crystal & space group & system & method & average volume per atom [Å³/atom] & experimental value \\
\hline
AlTlS2 & I4/mcm & - & r2SCAN & 25 & - \\
CuBC4N4 (copper(I) tetracyanoborate) & P-43m & -2.4% biaxial strain in the (001) plane & PET-MAD-S 1.6 (machine-learned potential) & 16 & - \\
AlCu6Mo & P4/mmm & - & r2SCAN & 12 & - \\
Cu2Ca2Ge2C & C2/m & - & PET-OMat-S (machine-learned potential) & 18 & - \\
Pt4Ru2ScZr5 & I4mm & - & r²SCAN+D3(BJ)+SOC & 18 & - \\
WHfB2 & Amm2 & - & MS-B86bl & 11 & - \\
Co2CaSiSb & I4mm & -2.4% biaxial strain in the (001) plane & r2SCAN & 17 & - \\
Er3InO & Pm-3m & - & r2SCAN & 21 & - \\
GaPO4 (gallium orthophosphate) & I-4 & - & r2SCAN & 15 & GaPO4 (P3121): volume = 12.60 Å³/atom (173 K, diffraction) \\
In2PAs & R3m & +1% biaxial strain in the (0001) plane & PBEsol & 27 & - \\
ZnBaBO3F & P-6 & - & LDA & 13 & volume = 13.59 Å³/atom (diffraction) \\
hexagonal gallium(III) phosphide & - & at 0.5 GPa & SevenNet-0 (machine-learned potential) & 21 & GaP (F-43m) at ambient pressure: volume = 20.24 Å³/atom (diffraction) \\